Computed values

La<sub>2</sub>Mn<sub>3</sub>AuSi<sub>4</sub> in P-4m2, No. 115, +1.5% (001) biaxial strain
functional: PBE
density of states within about 0.2 eV of the Fermi energy: 0.673 states/eV per atom
near-E<sub>F</sub> spin polarization: -10.60 %
maximum local spin moment: 2.856 μB

TaNbMo<sub>2</sub>P<sub>4</sub> in Pmm2, No. 25
functional: PET-OMat-S (machine-learned potential)
bulk modulus: 195 GPa

SnSi<sub>5</sub>C<sub>6</sub> in Cm, No. 8
functional: SevenNet-l3i5 (machine-learned potential)
elastic Debye temperature θ<sub>D</sub>: 789.2 K

ordered In<sub>0.25</sub>Ga<sub>0.75</sub>Te in P3m1, No. 156, -1% (0001) biaxial strain
functional: LDA
mean atomic volume: 30.0 Å3/atom

tetragonal yttrium oxychloride, +3% (001) biaxial strain
functional: HSE06@PBE
computed band-gap energy: 6.64 eV

rutile tin dioxide in P4<sub>2</sub>/mnm, No. 136
functional: MACE-MPA-0 (machine-learned potential)
bulk modulus: 174 GPa
expt.: bulk modulus = 212.3 GPa (single crystal, 298 K, ultrasonic pulse superposition)

SnSi<sub>4</sub>C<sub>3</sub>Ge<sub>2</sub> in R3m, No. 160, at 4 gigapascals
functional: LDA
density of states within about 0.2 eV of the Fermi energy: 0.133 states/eV per atom

Hg4Se3Te in Pmm2
functional: LDA
G<sub>VRH</sub>: 14.40 GPa
aggregate Young's modulus Y (VRH): 39.66 GPa
isotropic Poisson ratio (VRH): 0.377
longitudinal sound velocity v<sub>l</sub> (polycrystalline): 2.985 km s⁻¹
isotropic aggregate V<sub>S</sub>: 1.325 km s⁻¹
elastic Debye temperature θ<sub>D</sub>: 144.0 K

ZrSi<sub>2</sub>O<sub>6</sub> in C2, No. 5
functional: PBE
conduction-band effective mass: 0.64 m_e

Ba<sub>2</sub>Hf<sub>2</sub>Bi<sub>3</sub>Br<sub>3</sub> in P-6m2, No. 187
functional: PBEsol
mean atomic volume: 31.7 Å3/atom

TiWRu<sub>2</sub> in P4/mmm, No. 123
functional: PET-OMat-S (machine-learned potential)
formation energy per atom: -0.27 eV per atom

LaRu2Cd2B in P4/mmm, +3% biaxial strain in the (001) plane
functional: optB88-vdW
mean atomic volume: 19.5 Å3/atom

rhombohedral LaOF in R-3m
functional: r2SCAN
computed band-gap energy: 4.88 eV

zinc chloride in R-3m, No. 166, at 0.5 gigapascals
functional: GW (G0W0@PBEsol)
computed band-gap energy: 6.22 eV

Zr<sub>2</sub>NiZnAl<sub>2</sub> in C2/m, No. 12
functional: PBE
mean atomic volume: 17.0 Å3/atom

ordered Cd<sub>0.5</sub>Zn<sub>0.5</sub>Se in P3m1, No. 156
functional: PET-OMat-S (machine-learned potential)
G<sub>VRH</sub>: 19.17 GPa
aggregate Young's modulus Y (VRH): 50.81 GPa
elastic constant C<sub>11</sub>: 72.51 GPa
elastic constant C<sub>12</sub>: 37.07 GPa
elastic constant C<sub>13</sub>: 31.75 GPa
elastic constant C<sub>33</sub>: 91.29 GPa

MnCo<sub>4</sub>Ni<sub>3</sub> in P-4m2, No. 115
functional: MEAM (force field)
G<sub>VRH</sub>: 79.40 GPa
aggregate Young's modulus Y (VRH): 209.3 GPa
elastic constant C<sub>11</sub>: 271.3 GPa
elastic constant C<sub>12</sub>: 152.9 GPa
elastic constant C<sub>13</sub>: 152.4 GPa
elastic constant C<sub>33</sub>: 264.8 GPa

MnAl<sub>2</sub>Te<sub>4</sub> in I-42m, No. 121, strained +3.6% in shear between [001] and [100]
functional: HSEsol
computed band-gap energy: 1.86 eV

Al<sub>4</sub>PAs<sub>2</sub>Sb in Cm, No. 8
functional: PBEsol
remark: doubtful
orientationally averaged electronic relative permittivity ε<sub>r</sub>,∞: 9.968
zero-frequency electronic refractive index (directional average): 3.157

Nb<sub>5</sub>N<sub>6</sub> in P6<sub>3</sub>/mcm, No. 193, uniaxial [11-20] strain of +1.2%
functional: PET-OMAD-S (machine-learned potential)
elastic strain energy: 1.707 meV per atom
axial stress under uniaxial loading (tensile positive): 4.219 GPa

InAl5As6 in P3m1
functional: PBEsol
D<sub>calc</sub>: 4.075 g/cm³
average nearest-neighbor distance: 2.475 angstrom
lattice parameter a: 4.053 angstrom
lattice constant c: 20.03 angstrom
average As-site bond length (first coordination sphere): 2.484 angstrom

pyrite-type ruthenium ditelluride, +3% (001) biaxial strain
functional: PBE
elastic strain energy: 31.80 meV per atom
mean in-plane normal stress in the tension-positive convention: 7.069 GPa

NbW<sub>3</sub>S<sub>7</sub>Se in Pm, No. 6, +2% (001) biaxial strain
functional: PBE+D3(BJ)
remark: doubtful: the average over energy may be far from the value at the Fermi level itself, and can even change the other way
density of states within about 0.4 eV of the Fermi energy: 0.228 states/eV per atom

ordered GeS<sub>0.5</sub>Se<sub>0.5</sub> in R-3m, No. 166
functional: optB88-vdW
G<sub>VRH</sub>: 42.88 GPa
aggregate Young's modulus Y (VRH): 103.0 GPa
elastic constant C<sub>11</sub>: 109.3 GPa
elastic constant C<sub>12</sub>: 23.67 GPa
elastic constant C<sub>13</sub>: 37.92 GPa
elastic constant C<sub>33</sub>: 99.19 GPa